## Co2AgAl3 (space group P4/mmm, no. 123)
DFT (LDA) results
average DOS within approximately ±0.4 eV of the Fermi level: 0.466 states/eV per atom

## ZrNbCo4 (space group F-43m, no. 216), zirconium-site tungsten, 1 in 4
SevenNet-l3i5 (machine-learned potential) results
ΔE_sub: 0.62 eV

## fluorite-type PtAl2 (space group Fm-3m, no. 225), aluminum-site magnesium, 1 in 16
AM05 results
average DOS within approximately ±0.4 eV of the Fermi level: 0.384 states/eV per atom

## Ba2Ag2Cu2SeS3 (space group Cm)
MACE-MPA-0 (machine-learned potential) results
maximum phonon frequency at Γ (simulation cell): 353.7 cm^-1

## Ag8Zn2Ga (space group C2/m)
DFT-PBEsol results
lowest ω_opt(Γ) (< 0 if imaginary): 51.50 cm^-1

## chalcopyrite ZnGeAs2 (space group I-42d, no. 122)
DFT-r2SCAN results
calculated largest gap near EF: 0.605 eV
calculated HOMO-LUMO energy gap ΔEHL: 0.605 eV
measured: band gap 1.15 eV

## V2Se3 (space group Cm, no. 8), vanadium-site manganese (site 2 of 3), 1 in 12
vdW-DF2 results
cell spin magnetic moment: 26 μB
largest atomic spin magnetic moment: 4.067 μB

## Nb7Mo (space group I4/mmm), (100) surface, 4.6 Å film
DFT-PBEsol results
vacuum work function: 4.49 eV

## CsRb4Br5 (space group I4/mmm), (110) surface, 6.9 Å film
mBEEF results
calculated bandgap energy: 4.94 eV

## ZrVO4 (space group C2/m)
DFT-PBEsol results
remark: doubtful
calculated largest gap near EF: 2.236 eV

## Ag3SnSe3 (space group R-3, no. 148), tin-site germanium, 1 in 4
DFT-HSE06 results
remark: doubtful: the cells may differ in a second way, such as a distortion that only some of them made, so their differences needn't come from the stated change
ΔE_sub: 0.24 eV

## scheelite-type CaMoO4 (space group I4_1/a, no. 88), calcium-site tin, 1 in 4
HISS results
calculated largest gap near EF: 3.758 eV
calculated HOMO-LUMO energy gap ΔEHL: 3.758 eV
measured: undoped CaMoO4 (tetragonal scheelite, I41/a): band gap 3.79 eV (powder, UV-vis diffuse reflectance)

## V5RuGe2 (space group P-4m2, no. 115)
OFR2 results
average DOS within approximately ±0.4 eV of the Fermi level: 0.606 states/eV per atom

## Ruddlesden–Popper Sr3Ti2O7 (space group I4/mmm, no. 139), titanium-site bismuth, 1 in 8
DFT-PBEsol results
remark: doubtful
cell spin magnetic moment: 0.108 μB
largest atomic spin magnetic moment: 0.018 μB

## Cd2Zn3S2Te3 (space group Cm)
r²SCAN+D3(BJ)-ATM results
calculated largest gap near EF: 0.506 eV
calculated HOMO-LUMO energy gap ΔEHL: 0.506 eV

## Mg4Co (space group I4/m, no. 87), magnesium-site cadmium, 1 in 20
DFT-r2SCAN results
cell length a: 7.656 Å
lattice parameter c: 3.116 Å
average distance from the dopant site to its 2 nearest neighbors: 2.702 Å
per-atom volume change ΔV/V0: -0.509 %